Simulation summary

1. tetragonal LaVO4, +1% strain applied along the [001] axis: HSE06 theoretical band gap 4.50 eV [measured: unstrained LaVO4 (monoclinic monazite, P21/c): band gap 3.5 eV (powder)]